Formula & Symmetry & System & Method & Result & measured \\
\hline
SnCSi2O8 & C2 & -1.5% biaxial strain in the (010) plane & CHGNet 0.3.0 (machine-learned potential) & average volume per atom 12.5 A^3/atom & - \\
Sc2Ge2Se5 & P-3m1 & - & PBE+D2 & hole effective mass (harmonic mean over directions) 0.775 m0 & - \\
nickel (Ni) & - & - & DFT (PBE) & average volume per atom 10.9 A^3/atom & volume 10.94 Å³/atom (293 K, diffraction) \\
Pd8PtFe2Mn & Pmm2 & - & DFT (LDA) & mean density of states in a window of roughly ±0.4 eV centred on EF 1.012 states/eV per atom; DOS spin polarization near EF -26.59 %; maximum site-projected spin moment 3.696 Bohr magnetons & - \\
Al2GaNi2 & P3m1 & - & DFT (PBEsol) & mean density of states in a window of roughly ±0.2 eV centred on EF 0.268 states/eV per atom & - \\
BaPbSn2O6 & Imm2 & - & DFT (PBEsol) & density 8.117 g/cm3; mean NN distance 2.175 angstrom; unit cell dimension a 5.811 angstrom; b 8.156 angstrom; unit-cell edge length c 5.852 angstrom; average of the 5 shortest interatomic distances from the Pb site 2.611 angstrom & - \\
Fe5Pd & P-6m2 & - & DFT (r2SCAN) & net spin moment 2.31 μB per atom & - \\
ZrGe2N4 & R3m & - & rSCAN & theoretical minimum vertical band gap 1.312 eV & - \\
C11b tungsten silicide & - & uniaxial strain ∥ [001]: -2% & DFT (PBEsol) & lowest zone-centre optic mode frequency (negative when imaginary) 263.6 cm-1 & - \\
WTa3C4 & Pmmm & - & DFT (LDA) & average volume per atom 10.6 A^3/atom & - \\
MoTiHf2Si4 & Pmmm & under an applied pressure of 9 GPa & PET-OMAD-S (machine-learned potential) & average volume per atom 14.7 A^3/atom & - \\
ordered In0.5Ga0.5AlO3 & R3 & uniaxial strain ∥ [11-20]: +1.5% & DFT (PBE) & conduction-band effective mass 0.29 m0 & - \\